DFT results

formula  symmetry  system  expt.  method  remark  net magnetic moment μ [μB per atom]
Ag4CoAl5  P4/mmm  -  -  rMS-RPBEl  -  0.08
Fe1 Hf4 Zn3  P4/mmm  ferromagnetic  -  LDA  -  0.06
UIr  P21/c  -  saturation moment per atom 0.25 μB (2 K, magnetisation along the easy axis)  LDA  -  0.42
pyrolusite (MnO₂)  -  (001) biaxial strain, ε = +1.5%  -  SCAN  -  0.00
Ba1 Ca1 Mn1 O4  I4mm  -  -  r²SCAN  -  0.00
Ge2 Ni2 U1  I4/mmm  -  -  PBEsol+SOC  not the ground state  0.26
Al5 Co2 Ir2 Ni1  P1  ordered Cm structure  -  r²SCAN  -  0.18
Co2 Fe3 Mn1 Pt4  Pmm2  keeping the MnFe₃Co₂Ni₄ lattice  -  HSE03  -  1.84
Mg4CrSTe4  I-4  -  -  rVV10+SOC  -  0.40
Fe5Ni6Ge  Immm  -  -  PBEsol  -  1.29
TiVPtS6  Cm  -2% biaxial strain in the (010) plane  -  BEEF-vdW  -  0.11
5H-BaCrO₃  -  keeping the BaVO₃ lattice  -  r²SCAN  -  0.40
C₁₀H₁₄N₄NiO₁₀  P1̄  external pressure of 2 GPa  -  HSE06  -  0.05
CaPdMn  Imma  -  -  HISS  not the ground state  1.44
NiPd5Cd2  I4/mmm  -  -  MVS  -  0.15
Mn8 O1  Fm3̄m  -  -  PBEsol  doubtful  0.07
Fe8 Mn1 Ni1 Pd2  Pmm2  -1.2% strain applied along the [001] axis  -  r²SCAN  -  2.25
Cu4 Ti3  I4/mmm  (001) biaxial strain, ε = -1.2%  -  PBEsol  -  0.05
I2 Mn1  C2/m  keeping the MnAt₂ lattice  -  r2SCAN+D3(BJ)  -  0.00
Ga1 Mn1 Sn1  I4/mmm  ferromagnetic  -  MN15-L  -  1.10
Ni1 O2 Zn1  Pmmm  -  -  PBEsol+SOC  -  0.00
Cr1 Hf2 N4 Zr1  Pmmm  -  -  optB86b-vdW  -  0.32
MnGeS4  C2/m  -  -  PBEsol  -  0.48
Eu3 Fe4 Ge4  Immm  -  -  PBE+U  -  1.01
Co1 Ga2 O6  Pnnm  -  -  r²SCAN  -  0.33
Eu4GeSTe4  I4mm  -  -  HSE12  -  2.80
Cr1 In1 Pt2  P4/mmm  (001) biaxial strain, ε = -2.4%  -  WC  -  0.00
Mo3 S8 V1  P6̄m2  (0001) biaxial strain, ε = +0.75%  -  MS-B86bl  -  0.08
As6 Ca3 Co1 Mn2 Ru3  F222  -  -  r²SCAN  doubtful  0.27
Er1 Mo1 N2  R3̄m  -  -  PBEsol  not the ground state  0.63
Co4 Cr1 Ga3  P4/mmm  external pressure of 4 GPa  CoCr0.25Ga0.75 (alloy) at ambient pressure: saturation moment per atom 0.35 μB (0 K, quenched, bulk magnetic measurements)  TASK  -  0.52
Co1 Pd5  Amm2  -  -  HSE03  -  0.64